Computed values

Within PBE, SeMoO6 (space group P4/mmm, tetragonal) is found to have an average DOS within approximately ±0.2 eV of the Fermi level of 0.520 states/eV per atom.
Within rev-vdW-DF2, W3TaS7Se (space group P3m1, trigonal) is found to have an average DOS within approximately ±0.4 eV of the Fermi level of 0.197 states/eV per atom.
When Na3Sb (P63/mmc) is measured, the volume is 29.48 Å³/atom (diffraction). Na3As-type Na3Sb was studied in r²SCAN, where its atomic volume equals 29.2 Å³/atom.
Within HSE06@PBE, Zn2Cd3MgO6 (space group P3m1, trigonal) is found to have a theoretical minimum vertical band gap of 1.395 eV.